Calculated properties

Ca2Ir4GeSi3 (P-4m2); DFT-r2SCAN; volume 17.0 Å³ per atom
Ce-Cu-Al compound CeCu4Al (Cmmm); DFT-r2SCAN; volume 15.8 Å³ per atom
La-Ir-Zn compound LaIrZn (Pnma); DFT-r2SCAN; volume 20.7 Å³ per atom
K2Pd3Te4 (potassium palladium telluride) (Fmmm); r2SCAN+rVV10; volume 29.1 Å³ per atom
Sr3Pd6Bi2Sb (strontium palladium bismuth antimonide) (P-3m1); DFT-r2SCAN; volume 24.0 Å³ per atom
Tl6WCl12 (thallium tungsten chloride) (R-3); r2SCAN+rVV10; volume 29.8 Å³ per atom
HfZrCo2 (P4/mmm); DFT-r2SCAN; volume 16.2 Å³ per atom
Zr2AtBr5 (Amm2); r2SCAN+rVV10; volume 32.9 Å³ per atom
La-Rh-Au compound La4Rh3Au (Pmm2); DFT-r2SCAN; volume 24.6 Å³ per atom
Sm3Ga5O12 (Ia-3d); DFT-r2SCAN; volume 12.0 Å³ per atom
Ti-Ta-Ni-Au compound TiTaNiAu (P4mm); DFT-r2SCAN; volume 15.4 Å³ per atom
La-Y-Ag compound La2YAg6 (P6/mmm); DFT-r2SCAN; volume 23.7 Å³ per atom
K2CaMnI6 (R-3); r2SCAN+U+rVV10; volume 39.7 Å³ per atom
KMgPuCl6 (potassium magnesium plutonium chloride) (P-31c); r2SCAN+U; volume 30.4 Å³ per atom
AgAu4ZnAl2 (R-3m); DFT-r2SCAN; volume 16.3 Å³ per atom
Ba2Rh3PtSb4 (P-4m2); DFT-r2SCAN; volume 23.5 Å³ per atom
SbP2O6 (Cmcm); DFT-r2SCAN; volume 13.9 Å³ per atom
CoMoF6 (cobalt molybdenum fluoride) (R-3); r2SCAN+U; volume 13.3 Å³ per atom
CsZnCl3 (C2/m); r2SCAN+rVV10; volume 29.9 Å³ per atom
Pt7Ag6 (R-3m); DFT-r2SCAN; volume 17.1 Å³ per atom
K6Br2Cl3F (C2/m); r2SCAN+rVV10; volume 30.0 Å³ per atom
CdSn2S2Br2 (C2/m); r2SCAN+rVV10; volume 28.1 Å³ per atom
LaPdF7 (lanthanum palladium fluoride) (P2_1/c); DFT-r2SCAN; volume 15.5 Å³ per atom
RbHgFe2I8 (rubidium mercury iron iodide) (P1); r2SCAN+U+rVV10; volume 43.1 Å³ per atom
Tl3UGe2Te6 (C2/m); r2SCAN+rVV10; volume 32.4 Å³ per atom
Sr2C2I (P-1); r2SCAN+rVV10; volume 25.7 Å³ per atom
Sr3FeTa2O9 (strontium iron tantalum oxide) (C2/m); r2SCAN+U; volume 13.1 Å³ per atom
ordered ZnIn0.5Ga0.5 (Cmcm); DFT-r2SCAN; volume 18.5 Å³ per atom
K2TcBr6 (potassium technetium bromide) (Fm-3m); r2SCAN+rVV10; volume 30.2 Å³ per atom
RbMnHP3O10 (C2); r2SCAN+U; volume 14.0 Å³ per atom
ThWO4(TeO3) (P2_1/c); DFT-r2SCAN; volume 13.6 Å³ per atom [lab value: volume = 13.47 Å³/atom (293 K, diffraction)]
Fe-Co compound FeCo6 (C2/m); DFT-r2SCAN; volume 11.1 Å³ per atom